Crystal; Space group; Method; Average volume per atom [A^3/atom]; experiment
Li4NbO5; P-1; HSE06 hybrid DFT; 9; -
Li2B2Se5; C2/c; r2SCAN meta-GGA; 19; volume = 18.25 Å³/atom (diffraction)
Ti₂CrSn₄; P-1, no. 2; r2SCAN meta-GGA; 21; -
Ni2TeS; P-3m1; r2SCAN+rVV10; 18; -
Fe2Co3Si; P-3m1; r2SCAN meta-GGA; 11; -
Sc2CrMoN5; P3m1; r2SCAN meta-GGA; 10; -
AlPO₄; Pnma, no. 62; r2SCAN meta-GGA; 10; AlPO4 (P3221): volume = 12.88 Å³/atom (298 K, diffraction)
Fe2VO5; P21/c; r2SCAN+U; 12; -